PSF₃ (#31)
functional: PBEsol+D3
remark: without LO-TO splitting
ω_max(Γ): 915 1/cm

LiScSe₂ (#166)
functional: DFT (PBEsol)
remark: without LO-TO splitting
ω_max(Γ): 313 1/cm

BeHg₃S₂Se₂ (#42), +2% (001) biaxial strain
functional: DFT (r2SCAN)
remark: without LO-TO splitting
ω_max(Γ): 520 1/cm

TaNi₅ (#216), uniaxial strain ε = +1.2% along [111]
functional: EAM (force field)
remark: without LO-TO splitting
ω_max(Γ): 460 1/cm

B₅N₂P₂As (#119), P = 7.5 GPa
functional: BEEF-vdW
remark: without LO-TO splitting
ω_max(Γ): 946 1/cm

RuO₄ (#121), P = 6 GPa
functional: optB88-vdW
remark: without LO-TO splitting
ω_max(Γ): 943 1/cm

HfPdAgSi₂ (#119)
functional: PET-OMat-S (machine-learned potential)
remark: without LO-TO splitting
ω_max(Γ): 523 1/cm

BaGe₂Te₃ (#164)
functional: hybrid DFT (HSE06)
remark: without LO-TO splitting
ω_max(Γ): 160 1/cm

InGaSbAs (P3m1)
functional: DFT (r2SCAN)
remark: without LO-TO splitting
ω_max(Γ): 250 1/cm

Nb₂TiSiC₄ (#156), uniaxial strain ε = +1.6% along [11-20]
functional: SevenNet-l3i5 (machine-learned potential)
remark: without LO-TO splitting
ω_max(Γ): 775 1/cm

c-BN, uniaxial strain ε = +2% along [001]
functional: r2SCAN+D3(BJ)
remark: without LO-TO splitting
ω_max(Γ): 1040 1/cm
experiment: unstrained BN (zinc blende (cubic), F-43m): highest zone-centre phonon 1056 cm⁻¹ (Raman scattering)

ordered Cd₀.₅Hg₀.₅Te (#122)
functional: PET-OMAD-S (machine-learned potential)
remark: without LO-TO splitting
ω_max(Γ): 150 1/cm

HfW₃B₄ (#25)
functional: DFT (PBEsol)
remark: without LO-TO splitting
ω_max(Γ): 681 1/cm

CaMgSe₂ (#160)
functional: DFT (PBEsol)
remark: without LO-TO splitting
ω_max(Γ): 305 1/cm

CaPdO₃ (#182)
functional: SG4
remark: without LO-TO splitting
ω_max(Γ): 607 1/cm

half-Heusler TiPdGe, +0.75% (110) biaxial strain
functional: PET-OMat-S (machine-learned potential)
remark: without LO-TO splitting
ω_max(Γ): 242 1/cm

LiYTe₂ (#141)
functional: DFT (LDA)
remark: without LO-TO splitting
ω_max(Γ): 177 1/cm

In6As5N (P31m), +0.5% biaxial strain in the (10-10) plane
functional: DFT (PBEsol)
remark: without LO-TO splitting
ω_max(Γ): 475 1/cm

Zr₄W (#87), using the Ta₄W cell parameters
functional: DFT (r2SCAN)
remark: without LO-TO splitting
ω_max(Γ): 238 1/cm

Ca₂Os₂Ge₂C (#12)
functional: hybrid DFT (HSE06)
remark: without LO-TO splitting
ω_max(Γ): 933 1/cm

γ-CuBr, P = 1 GPa
functional: DFT (PBEsol)
remark: without LO-TO splitting
ω_max(Γ): 153 1/cm
experiment: CuBr (F-43m) at ambient pressure: highest zone-centre phonon 138 cm⁻¹ (single crystal, 80 K, Raman)

B₃P₂N (#156)
functional: PET-OMAD-S (machine-learned potential)
remark: without LO-TO splitting
ω_max(Γ): 1100 1/cm

NiAg₂In₄ (#166)
functional: DFT (r2SCAN)
remark: without LO-TO splitting
ω_max(Γ): 213 1/cm

InAl3AsSb3 (Cm), at 2 GPa
functional: DFT (PBEsol)
remark: without LO-TO splitting
ω_max(Γ): 362 1/cm

TiGe2O6 (P-31m), on the lattice of ZrGe2O6
functional: DFT (r2SCAN)
remark: without LO-TO splitting
ω_max(Γ): 670 1/cm

Pt₇Cu (#225)
functional: hybrid DFT (HSE06)
remark: without LO-TO splitting
ω_max(Γ): 208 1/cm

K₂Mg₃SiP₄ (#21)
functional: DFT (PBEsol)
remark: without LO-TO splitting
ω_max(Γ): 426 1/cm

Cd2Pb2SeS3 (C2), on the lattice of Cd2Hg2SeS3
functional: DFT (r2SCAN)
remark: without LO-TO splitting
ω_max(Γ): 341 1/cm

LiBiF₆ (#149)
functional: DFT (PBEsol)
remark: without LO-TO splitting
ω_max(Γ): 536 1/cm

TiWNi₂Zn₂ (#164)
functional: DFT (PBEsol)
remark: without LO-TO splitting
ω_max(Γ): 315 1/cm

LiGdPtGe₂ (#119)
functional: DFT (PBEsol)
remark: without LO-TO splitting
ω_max(Γ): 416 1/cm

hcp Al (P63/mmc), +2.4% shear strain between [1-100] and [0001]
functional: DFT (LDA)
remark: without LO-TO splitting
ω_max(Γ): 330 1/cm